We ran DFT (PBEsol) on TiCuGe (P4/nmm) (remark: without LO-TO splitting) and found that its highest optical phonon frequency at Γ is 290 1/cm.

When Ba2LaTaSe6 (R-3) is calculated with r2SCAN meta-GGA (remark: without LO-TO splitting), the highest optical phonon frequency at Γ is 250 1/cm.

When InN (F-43m) (+1.6% biaxial strain in the (001) plane) is calculated with GFN1-xTB (tight binding) (remark: without LO-TO splitting), the highest optical phonon frequency at Γ is 418 1/cm. In the lab, InN (F-43m) shows a highest zone-centre phonon of 457 cm⁻¹ (film, Raman scattering).

When ilmenite-type ZnSnO3 (R-3) (+3% biaxial strain in the (0001) plane) is calculated with r2SCAN meta-GGA (remark: without LO-TO splitting), the highest optical phonon frequency at Γ is 599 1/cm.

When Cs2Al2P2S (C2/m) (biaxially strained by -2% in the (001) plane) is calculated with HSE12s+SOC (remark: without LO-TO splitting), the highest optical phonon frequency at Γ is 466 1/cm.

We ran DFT (PBEsol) on Cd2Hg2ZnSe5 (Cm) (biaxially strained by -1.5% in the (001) plane) (remark: without LO-TO splitting) and found that its highest optical phonon frequency at Γ is 212 1/cm.

We ran DFT (PBEsol) on Ba2MgF6 (I4/mmm) ((001) biaxial strain, ε_∥ = +1.5%, ε_⊥ = 0) (remark: without LO-TO splitting) and found that its highest optical phonon frequency at Γ is 534 1/cm.

When GaAlAs2 (R3m) is calculated with HSE06 hybrid DFT (remark: without LO-TO splitting), the highest optical phonon frequency at Γ is 380 1/cm.

We ran r2SCAN meta-GGA on Ta2O5 (Fdd2) (lattice fixed to that of V2O5) (remark: without LO-TO splitting) and found that its highest optical phonon frequency at Γ is 908 1/cm.

When ZrPt2S2Te4 (P3m1) (at a pressure of 1 GPa) is calculated with rVV10 (remark: without LO-TO splitting), the highest optical phonon frequency at Γ is 279 1/cm.

When In4AlP4As (Imm2) is calculated with DFT (PBEsol) (remark: without LO-TO splitting), the highest optical phonon frequency at Γ is 399 1/cm.

When TiCoSi (P4/nmm) (at 15 GPa) is calculated with DFT-LDA (remark: without LO-TO splitting), the highest optical phonon frequency at Γ is 481 1/cm.

We ran PET-MAD-S 1.6 (machine-learned potential) on ScPdSn (P6_3mc) (remark: without LO-TO splitting) and found that its highest optical phonon frequency at Γ is 235 1/cm.

We ran DFT (PBEsol) on β-SnTe (remark: doubtful: the k-mesh, or the interpolation on it, may be too coarse; without LO-TO splitting) and found that its highest optical phonon frequency at Γ is 27 1/cm. As measured, it has a zone-centre TO phonon of 3.2 meV (rock salt, 4 K).

When L12 TiPd3 (-1.5% uniaxial deformation along [111]) is calculated with MEAM (force field) (remark: without LO-TO splitting), the highest optical phonon frequency at Γ is 271 1/cm.

When HgN6 (C2) (on the lattice of ZnN6) is calculated with HSE06 hybrid DFT (remark: without LO-TO splitting), the highest optical phonon frequency at Γ is 2269 1/cm.

We ran DFT (PBEsol) on ZrPdCuSn (F-43m) (remark: without LO-TO splitting) and found that its highest optical phonon frequency at Γ is 168 1/cm.

When KLiCu2Br4 (I222) (+1% uniaxial strain along [010]) is calculated with PBEsol+D3 (remark: without LO-TO splitting), the highest optical phonon frequency at Γ is 350 1/cm.

When hexagonal ZnTiO3 (+0.75% uniaxial deformation along [0001]) is calculated with r2SCAN+D3(BJ)-ATM (remark: without LO-TO splitting), the highest optical phonon frequency at Γ is 708 1/cm.

We ran r2SCAN meta-GGA on Cd4Hg2Se2TeS3 (C2) (at a pressure of 4 GPa) (remark: without LO-TO splitting) and found that its highest optical phonon frequency at Γ is 300 1/cm.

When CdSnSe2 (P4/mmm) is calculated with SevenNet-l3i5 (machine-learned potential) (remark: without LO-TO splitting), the highest optical phonon frequency at Γ is 121 1/cm.

We ran r2SCAN+D3(BJ) on Sc2ZnO4 (R3m) (remark: without LO-TO splitting) and found that its highest optical phonon frequency at Γ is 671 1/cm.

When Sr6STeSe4 (C2/m) is calculated with DFT (PBEsol) (remark: without LO-TO splitting), the highest optical phonon frequency at Γ is 209 1/cm.

We ran DFT (PBEsol) on In2Te5 (I4/m) ((001) biaxial strain, ε_∥ = -4.5%, ε_⊥ = 0) (remark: without LO-TO splitting) and found that its highest optical phonon frequency at Γ is 194 1/cm.